Formula; Space group; Case; Functional; Computed band gap [eV]; expt.
1T-PdSe₂; -; +2% axial strain in the [1-100] direction; HSEsol; 0.00; unstrained PdSe2 (layered pentagonal, Pbca): band gap 0.5 eV (optical transmission and reflection)
AgBaCoH₆; F-43m; lattice parameters set to NaBaCoH₆ values; M05; 4.71; -
SrTa₂O₆; C2/m; (100) plane strained biaxially by +1%; DFT-PBEsol; 4.01; unstrained SrTa2O6 (phase not stated): band gap 4.4 eV (powder)
LaNb₂Si₂C; P4/mmm; -; DFT-HSE06; 0.00; -
MnS6F2; C2/m; spins alternating (110) planes; DD-r²SCANH; 2.99; -
ZnAs₂F₁₂; P-1; at a pressure of 6 GPa; rev-vdW-DF2; 3.86; -
SrZrSe₃; Pnma; -; GLLB-SC; 0.97; -
RhAuCu4; Pmmm; +1.5% biaxial strain in the (001) plane; DFT-PBEsol; 0.00; -
Sn2TiO4; P42/mbc; -; vdW-DF3-opt2; 1.14; band gap 1.5 eV (powder, surface photovoltage spectroscopy)
YP; Pm-3m; -; rMS-RPBEl; 0.00; YP (Fm-3m): band gap 1.0 eV
NbTi₂Te₆; C2/m; -; DFT-HSE06; 0.00; -
CSe₂; P4₂/mnm; at a pressure of 0.5 GPa; HSE06+D3; 2.96; -
ScTiP₂; P4/mmm; -; PBEsol+DMFT; 0.00; -
In₅GaP₆; P3m1; (0001) plane strained biaxially by -2%; HSE06@PBE; 1.29; -
urea (CH₄N₂O); P-42₁m; at a pressure of 2 GPa; HSE06+D3; 6.84; CH4N2O (P-421m) at ambient pressure: optical gap 6.18 eV (optical data)
ScMnGe; Pnma; -; MVS; 0.00; -
Ni₇Cu₃; C2/m; -; DFT-PBEsol; 0.00; -
CClAs; I4mm; at a pressure of 1.5 GPa; HSE06+D3; 3.35; -
ZrGeO₄; Cmmm; -; PBE0; 3.62; -
TmAuGe; P6₃mc; -; SCAN+rVV10; 0.00; -
W3CrO12; Cm; at 10 GPa; DFT-r2SCAN; 1.35; -
Sc2BiSe; Pmmn; -; optB86b-vdW; 0.00; -
YRu₂GaC; Cmcm; -; DFT-HSE06; 0.00; -
rock salt YTe; Fm-3m; -; DFT-PBEsol; 0.00; band gap 0 eV (a metal, no gap)